Computed values

| formula | space group | case | measured | method | remark | result |
|---|---|---|---|---|---|---|
| TaVO5 (010) | P21/m | slab thickness = 9.3 Å | - | DFT-r2SCAN | - | calculated smallest direct gap 1.435 eV |
| Ti3SeS2 | Cm | - | - | DFT-PBEsol | - | lowest optical phonon at the zone centre (negative if imaginary) 163.1 cm⁻¹ |
| Si7C | P-4m2 | - | - | LAK | - | density of states within about 0.4 eV of the Fermi level 0.028 states/eV per atom |
| Sn2PtS4Se2 | P-3m1 | P substituting for S (next to 3 Sn), 1 in 16 | - | r²SCAN+rVV10 | doubtful: the moment doesn't fit the electron count, so bands are partly filled on this k-mesh | net spin moment of the cell 0.556 μB; largest spin moment on one atom 0.065 μB |
| InAl5As6 | P-3m1 | - | - | MACE-MPA-0 (machine-learned potential) | - | bulk modulus 74 GPa |
| alpha-Ga2O3 | R-3c | (0001) surface, 4.5 Å film | - | DFT-PBEsol | - | ionization energy 6.21 eV |
| TiSnS2Se2 | P3m1 | In substituting for Sn, 1 in 4 | - | PBE+D3(BJ) | - | lattice constant a 3.604 Å; lattice constant c 11.48 Å; mean distance from the doped site to its 6 nearest neighbours 2.594 Å; change in volume per atom -2.153 % |
| W2Si3Ge (010) | Amm2 | slab thickness = 6.9 Å | - | DFT-PBE | - | mean distance to the nearest neighbour 2.544 Å; distance between the film's outermost nuclei 5.200 Å; shortest distance between two atoms 2.478 Å |
| Al2InN3 | P-3m1 | (10-10) surface, 5.2 Å film | - | PET-OMat-S (machine-learned potential) | - | surface energy 2.51 J/m2 |
| Si2CGe | Cm | - | - | PBE+D3(BJ) | - | density of states within about 0.4 eV of the Fermi level 0.125 states/eV per atom |
| In5P2AsSb2 | R3m | - | - | MACE-MPA-0+D3(BJ) (machine-learned potential) | - | formation energy -0.08 eV/atom |
| Pb4CdTe5 | I4/m | - | - | DFT-HSE06 | - | calculated band gap 0.52 eV |
| Ga3SeS2 | C2/m | sheet, 1-layer-thick film | - | PBE+D3(BJ) | - | mean distance to the nearest neighbour 2.369 Å; height between the outermost atoms 4.921 Å; lattice constant a 3.665 Å; lattice constant b 19.00 Å |
| HfZrSi2 | Pmc21 | - | - | PET-MAD-S 1.6 (machine-learned potential) | without LO-TO splitting | highest zone-center phonon frequency 402 cm-1 |
| TiGaSb (100) | Fdd2 | slab thickness = 5.3 Å | - | rev-vdW-DF2 | doubtful: it includes the strain energy of another functional's geometry | surface energy 0.79 J/m2 |
| Co2PtPdSi2 | P-4m2 | - | - | DFT-PBE | - | lattice constant a 3.903 Å; lattice constant c 5.459 Å |
| Ga2Al3As3Sb2 | Cm | neutral As vacancy (site 3 of 3), pure-element reservoirs, 30-atom supercell | - | PBE+D3(BJ) | doubtful: it includes the strain energy of another functional's geometry | formation energy 2.72 eV |
| TaMoSe4 | Cm | sheet, 1 layer | - | rVV10 | - | calculated band gap 0.00 eV |
| MoReS4 | Cm | - | - | optB88-vdW | - | density of states within about 0.2 eV of the Fermi level 0.502 states/eV per atom |
| ScAlN2 | R-3m | (11-20) surface, 7.6 Å film | - | BLYP | doubtful: it includes the strain energy of another functional's geometry | surface energy 2.45 J/m2 |
| W3Mo | Cmmm | - | - | DFT (LDA) | - | formation energy 0.00 eV/atom |
| MgCdZnO3 | P3m1 | - | - | MACE-MPA-0 (machine-learned potential) | - | formation energy -1.77 eV/atom |
| rock-salt ytterbium monoxide | - | - | volume 14.35 Å³/atom (diffraction) | revTPSS | - | volume 12.9 Å³/atom |
| half-Heusler ScNiSb | - | - | - | DFT-PBEsol | - | calculated smallest direct gap 1.311 eV |
| Co | - | (111) film, about 10 Å thick, with Pd for the outermost Co | - | DFT-PBEsol | - | net magnetic moment 1.10 μB/atom |
| AgCuIn4 | I422 | (100) surface, 13.5 Å film | - | PBE+D3(BJ) | doubtful: it includes the strain energy of another functional's geometry | surface energy 0.86 J/m2 |
| TiSiN2O | Cc | (010) surface, 8.7 Å film | - | DFT-r2SCAN | - | calculated smallest direct gap 2.102 eV |
| Mg5ZnS6 | C2/m | neutral antisite Mg on the S sublattice (next to 6 Mg), 24 atoms per supercell | - | DFT-r2SCAN | - | calculated gap between filled and empty levels 0.000 eV |
| hexagonal germanium dioxide (0001) | - | slab thickness = 5.7 Å | - | HSE06@PBE | - | electron affinity 5.68 eV |
| Al2CS | R3m | - | - | DFT-HSE06 | - | calculated smallest direct gap 2.714 eV |
| Sn4As3P | Pm-3m | - | - | DFT-PBEsol | - | bulk modulus 76 GPa |
| B3 beryllium sulfide | - | - | - | PBE+U | - | volume 14.5 Å³/atom |